DFT results

Compound	Symmetry	Case	Method	Remark	Result	observed
Ca6MoO8	Fm-3m	-	r2SCAN+U+rVV10	-	net moment 0.00 μB/atom	-
LiPdSn4	I4/mcm	(1 1 0) surface plane	r2SCAN+rVV10	-	surface energy 0.66 J/m2	-
IrAsSe	P213	-	r2SCAN+rVV10	-	theoretical band gap 1.58 eV	-
ScGaO3	P6_3cm	-	r2SCAN+rVV10	-	shear modulus 93 GPa; Young's modulus 241 GPa	-
CsMnAs	P4/nmm	-	r2SCAN+rVV10	-	bulk modulus 25 GPa	-
Mn2SbTe	P-6m2	-	r2SCAN	the magnetic order is undecided	largest atomic moment 4.21 μB; magnetisation 0.00 T; size of the spin polarisation at Fermi level 0.00 %; lead of parallel spins over the best other order -2 meV per magnetic atom	-
Hf2SiSe2	R-3m	-	r2SCAN+rVV10	-	bulk modulus 49 GPa	-
Ag2HgGeTeS3	P1	-	r2SCAN+rVV10	-	bulk modulus 44 GPa	-
Ta3Ge	I-4	interstitial S	r2SCAN	-	volume that one added S atom takes up 15.3 Å³; change of the cell's net moment with one S atom added 0.00 μB	-
Ir32In15SiB32	C2/m	(0 2 1) surface plane	r2SCAN	-	surface energy 1.57 J/m2	-
Li2SrGeS4	I-42m	-	HSE06	-	volume 21.0 Å³/atom	volume = 20.73 Å³/atom (293 K, diffraction)
PrEuPd4	F-43m	(3 3 1) surface plane	r2SCAN	-	surface energy 1.24 J/m2	-
Ba2FeUO6	I4/mmm	-	r2SCAN+U	-	energy of formation -3.09 eV/atom	-
Co6Ga5Ge	Cmmm	-	r2SCAN	-	shear modulus 87 GPa; Young's modulus 226 GPa	-
Ni5(PO4)4	P-1	(100) surface	r2SCAN	-	surface energy 0.74 J/m2	-
Mg6Ni	Cmcm	(1 1 0) surface plane, spin polarization neglected	r2SCAN	-	surface energy 0.80 J/m2	-